Zn4Ge3Se10 [I-42d, no. 122] | AMSET (on r2SCAN's bands) | electron drift mobility in the photodiode: 194.2 cm²/(V s) | photodiode hole mobility μh: 28.1 cm²/(V s)
MoN [P-6m2, no. 187] | PBEsol | ρ(300 K): 19.8 μΩ·cm
Li2Ca6Sc4O11 [Pmmm, no. 47] | r2SCAN | hyperbolic bandwidth: 0.00 eV | C*: 7 | CIE L*: 45 | colour coordinate a*: 0.00 | b*: 7 | smallest principal plasma frequency ħω_p: 0.62 eV
ZnTeO3 [Pbca, no. 61], temperature: 300 | r2SCAN+rVV10 | κL along the highest-κ direction at 300 K (r2SCAN, BTE): 2.41 W m⁻¹ K⁻¹ | direction-averaged phonon thermal conductivity of the isotopically pure crystal at 300 K from the Boltzmann transport equation with r2SCAN: 1.97 W m⁻¹ K⁻¹ | 4ph scattering rate Γ_4ph normalised by the total rate for heat-carrying modes at 300 K (BTE with r2SCAN force constants): 10.6 % | phonon mean free path at 50% cumulative lattice thermal conductivity at 300 K (BTE, r2SCAN): 17.5 nm | lattice contribution to the thermal conductivity along a at 300 K (Boltzmann transport, r2SCAN functional): 1.36 W m⁻¹ K⁻¹ | κL along b at 300 K (r2SCAN, phonon BTE): 2.41 W m⁻¹ K⁻¹
AlSb [Cm, no. 8] | HSE06 | theoretical VBM–CBM gap: 0.94 eV; vs measured: AlSb (F-43m): band gap = 1.6 eV
Bi2Ta3Nb3S12 [P321] | HSE06 | ΔHf: -1.10 eV/atom
TiNb2S9 [P2_1/m, no. 11] | r2SCAN | hyperbolic bandwidth: 1.12 eV | C*: 6 | CIE L*: 65 | colour coordinate a*: 3 | b*: 5 | smallest principal plasma frequency ħω_p: 0.92 eV
Al2GeAs [P-4m2, no. 115] | r2SCAN | D_calc: 3.59 g/cc | signed distance to the hull of all other phases (positive above): 131 meV atom⁻¹ | crystal binding energy relative to isolated atoms: 3.67 eV/atom | DOS(EF): 0.21 per eV per atom
ScZr5Ni3 [Fmmm, no. 69], start: r²SCAN | G0W0 from r2SCAN | hot-electron lifetime at 2 eV (G0W0): 3.7 fs | G0W0 electron inelastic mean free path at 2 eV: 0.9 nm | τh at 2 eV (G₀W₀): 5.0 fs | hole λ_inel (2 eV, G₀W₀): 0.8 nm | G0W0 electron inelastic mean free path at 5 eV: 0.2 nm
AgNbO3 [R3c, no. 161] | r2SCAN | incompressibility: 146 GPa
CuSi2BP4 [I-42m] | HSE06+D3 | ΔHf: -0.29 eV/atom
CsW6Sb2O24(NO2) [R3] | r2SCAN+U | ΔHf: -1.89 eV/atom
cubic CaTiO3 [Pm-3m, no. 221] | r2SCAN | cell volume per atom: 11.4 Å³/atom; vs measured: CaTiO3 (Pnma): volume = 11.18 Å³/atom (diffraction)
ZnNiPdO4 [P4122] | r2SCAN+U | D_calc: 6.50 g/cc | signed distance to the hull of all other phases (positive above): -44 meV atom⁻¹
LiCu2Sn [Pmmn, no. 59] | the Boltzmann equation for a metal (on r2SCAN's electron-phonon coupling, with PBEsol's spin-orbit correction) | electron mean free path λ at 300 K (r2SCAN, with any SOC correction): 11.6 nm | resistivity due to electron-phonon scattering at 300 K: 10.59 μΩ·cm | r2SCAN square-wire resistivity ρ (w = 8 nm, T = 300 K, any SOC correction included): 20.3 μΩ·cm | electron Drude lifetime τD at T = 300 K from r2SCAN, with spin–orbit correction if any: 10.3 fs | resistivity anisotropy ρ_max/ρ_min (r2SCAN, with any spin-orbit correction): 1.49 | lowest principal value of ρe-ph at 300 K from r2SCAN with any correction for spin-orbit interaction: 8.48 μΩ·cm
ZnGa3 [Cm, no. 8] | r2SCAN | theoretical VBM–CBM gap: 0.00 eV